DFT results

HgZn3SeSTe2 (Cm)
functional: Stillinger-Weber (force field)
lowest optical phonon at the zone centre (negative if imaginary): 77.27 cm⁻¹

Pb4SSeTe2 (Pm)
functional: rVV10
lowest optical phonon at the zone centre (negative if imaginary): 20.14 cm⁻¹

strontium aluminum titanium oxide (SrAl<sub>2</sub>TiO<sub>6</sub>) (P-3m1, No. 164)
functional: MACE-MPA-0 (machine-learned potential)
lowest optical phonon at the zone centre (negative if imaginary): 98.34 cm⁻¹

indium gallium yttrium nitride (InGaY<sub>2</sub>N<sub>4</sub>) (P-42m, No. 111)
functional: DFT-PBEsol
lowest optical phonon at the zone centre (negative if imaginary): 116.5 cm⁻¹

tetragonal SrTiO<sub>3</sub>, -2% equibiaxial strain in (001)
functional: rigid-ion Morse (force field)
remark: doubtful
lowest optical phonon at the zone centre (negative if imaginary): 173.3 cm⁻¹

α-TeO<sub>2</sub> (P4<sub>1</sub>2<sub>1</sub>2, No. 92), uniaxial [110] strain of -3.6%, laterally clamped
functional: DFT-PBEsol
lowest optical phonon at the zone centre (negative if imaginary): 56.99 cm⁻¹
mean electronic relative permittivity: 6.326
long-wavelength refractive index (mean over directions): 2.515
measured: unstrained TeO2 (P41212): refractive index = 2.26 (at 633 nm); unstrained TeO2 (alpha, tetragonal paratellurite, P41212): electronic permittivity = 5.38 (single crystal, along c, 300 K, FT-IR reflectance)

HfGeO<sub>4</sub> (Cmmm, No. 65), shear strain of +1.8% between the [001] and [100] directions
functional: MACE-MPA-0+D3(BJ) (machine-learned potential)
lowest optical phonon at the zone centre (negative if imaginary): 121.3 cm⁻¹

Sc2Ge2Se5 (P-3m1)
functional: DFT (LDA)
lowest optical phonon at the zone centre (negative if imaginary): 43.29 cm⁻¹

IrNi2CuAl2 (P-4m2)
functional: MACE-MPA-0 (machine-learned potential)
lowest optical phonon at the zone centre (negative if imaginary): -52.34 cm⁻¹

yttrium scandium gallium nitride (YSc<sub>2</sub>GaN<sub>4</sub>) (R3m, No. 160)
functional: PET-MAD-S 1.6+D3(BJ) (machine-learned potential)
lowest optical phonon at the zone centre (negative if imaginary): 94.64 cm⁻¹

scandium aluminum nitride (ScAlN<sub>2</sub>) (R-3m, No. 166)
functional: rev-vdW-DF2
lowest optical phonon at the zone centre (negative if imaginary): 214.6 cm⁻¹

gallium aluminum phosphide (Ga<sub>2</sub>AlP<sub>3</sub>) (I-4m2, No. 119), -0.75% equibiaxial strain in (001)
functional: MACE-MPA-0 (machine-learned potential)
lowest optical phonon at the zone centre (negative if imaginary): 90.40 cm⁻¹

AlAsO<sub>4</sub> (I-4, No. 82), uniaxial strain ε = -3% along [001]
functional: DFT-PBEsol
lowest optical phonon at the zone centre (negative if imaginary): 138.1 cm⁻¹
mean electronic relative permittivity: 2.454
long-wavelength refractive index (mean over directions): 1.567
birefringence (extraordinary less ordinary index): -0.003
measured: unstrained AlAsO4 (trigonal, P3121): refractive index = 1.596 (at 589.6 nm)

Sn<sub>2</sub>CdSeTe<sub>2</sub> (P3m1, No. 156)
functional: DFT-PBEsol
lowest optical phonon at the zone centre (negative if imaginary): 56.43 cm⁻¹

In3ScO6 (R3)
functional: SevenNet-0 (machine-learned potential)
lowest optical phonon at the zone centre (negative if imaginary): 122.1 cm⁻¹

PdNi2ZnSb4 (P2/m)
functional: MACE-MPA-0 (machine-learned potential)
lowest optical phonon at the zone centre (negative if imaginary): 56.45 cm⁻¹